Within hybrid DFT (HSE06), a neutral O vacancy (site 4 of 8) in Cd3Ga2HfO8 (Cm) (28-atom cell) is found to have a mean outward NN displacement Δr around the defect of 0.228 Å and a displacement d_max of the most displaced host atom of 0.335 Å.

Within hybrid DFT (HSE06), Rb2AgVSe4(100) (No. 70) (7.4 Å thick layer) is found to have a maximum atom-resolved spin moment of 2.358 μ_B.

Neutral antisite Sn on the Au sublattice (site 2 of 3) in Y6Au5Sn (No. 65) (periodic cell with 36 atoms) was studied in optPBE-vdW, where its D(E) averaged from about 0.4 eV below to about 0.4 eV above EF equals 0.790 states/eV per atom.

Within DFT (LDA), La2Sc4Ge3O2(101) (No. 139) (8.4 Å thick layer) is found to have a D(E) averaged from about 0.2 eV below to about 0.2 eV above EF of 0.645 states/eV per atom.

Experiment gives Co2FeSi (Fm-3m) a formation enthalpy of -154 kJ/mol (powder, 298 K, high-temperature direct synthesis calorimetry). Co2FeSi (No. 221) was studied in MS2 (remark: doubtful: it includes the strain energy of another functional's geometry), where its formation energy per atom equals -0.36 eV per atom.

In experiments on CsH (cubic, Fm-3m), the formation enthalpy is -54 kJ/mol, or -0.28 eV/atom (298 K). Within DFT (PBEsol), CsH (No. 194) is found to have a formation energy per atom of -0.20 eV per atom.

A neutral Sb-on-P antisite in In3PSb2 (P-3m1) (24-atom cell) was studied in r2SCAN+SOC, where its D(E) averaged from about 0.4 eV below to about 0.4 eV above EF equals 0.454 states/eV per atom.

Within DFT (r2SCAN), Hg3TeSe2 (Pm) is found to have a Se–neighbour distance averaged over the 4 closest atoms of 2.702 Å and a Te–neighbour distance averaged over the 4 closest atoms of 2.817 Å.

Within MS0, In3GaSc2P6 (No. 21) is found to have a formation energy per atom of -0.53 eV per atom.

TaPd5Zn4 (No. 123) was studied in DFT (PBEsol), where its elastic stiffness coefficient c33 equals 213.7 GPa, its elastic stiffness coefficient c44 equals 100.4 GPa, its Poisson's ratio (Voigt–Reuss–Hill average) equals 0.322, its longitudinal acoustic velocity (polycrystalline average) equals 4.885 km/s, its transverse sound velocity vt of the polycrystalline aggregate equals 2.504 km/s and its Debye characteristic temperature from elastic data equals 345.5 K.

Within DFT (PBEsol), a Zr-for-Pd substitution in L12 FePd3 (sublattice concentration 1/24) is found to have a lattice parameter a of 3.841 Å, an average of the 12 shortest interatomic distances from the doping site of 2.748 Å and a relative change in volume per atom of 1.168 %.

Within OFR2, NbMo3Cu2Al6 (No. 156) is found to have a D(E) averaged from about 0.4 eV below to about 0.4 eV above EF of 0.439 states/eV per atom.

BaIrSbO6 (No. 149) was studied in ωB97X, where its computed HOMO-LUMO gap equals 6.702 eV and its maximum atom-resolved spin moment equals 1.324 μ_B.

Within hybrid DFT (HSE06), Ir substituting for Si (site 1 of 2) in keatite (SiO2) (P43212) (1 in 12) (remark: doubtful: the run may have ended in a false, metastable or unconverged electronic or spin state) is found to have a lattice parameter a of 7.451 Å and a relative change in volume per atom of -1.419 %.

Within DFT (PBEsol), Y3ScAg2(110) (No. 123) (5.0 Å thick layer) is found to have a D(E) averaged from about 0.2 eV below to about 0.2 eV above EF of 1.332 states/eV per atom.

Sn3GeS4Se4 (No. 10) was studied in PBE0-1/3, where its computed largest eigenvalue gap in the neighborhood of the Fermi level equals 2.347 eV and its computed HOMO-LUMO gap equals 2.347 eV.